Computed values

Crystal, Space group, System, lab value, Functional, Result
Ge2STe, R3m, +1% biaxial strain in the (0001) plane, -, rev-vdW-DF2, bulk modulus B0 38 GPa
NbCoSn half-Heusler, -, -, "a = 5.956 Å, density = 8.51 g/cm³ (half-Heusler, polycrystal, 99.86% dense, spark plasma sintered, Archimedes)", GGA-PBEsol, lattice parameter along the a axis 5.892 Å; calculated density 8.786 g/cm3; mean distance to the closest neighbouring atom 2.551 Å
InB2N2P, "I-4m2, no. 119", -, -, AM05, theoretical band gap 0.0 eV
AlB2-type zirconium diboride, -, "-2.4% biaxial strain in (11-20), no Poisson relaxation", -, GGA-PBE, mean density of states in a window of roughly ±0.2 eV centred on EF 0.100 states/eV per atom; energy difference ΔE with respect to the unstrained lattice 25.34 meV/atom; mean in-plane stress (negative in compression) -16.78 GPa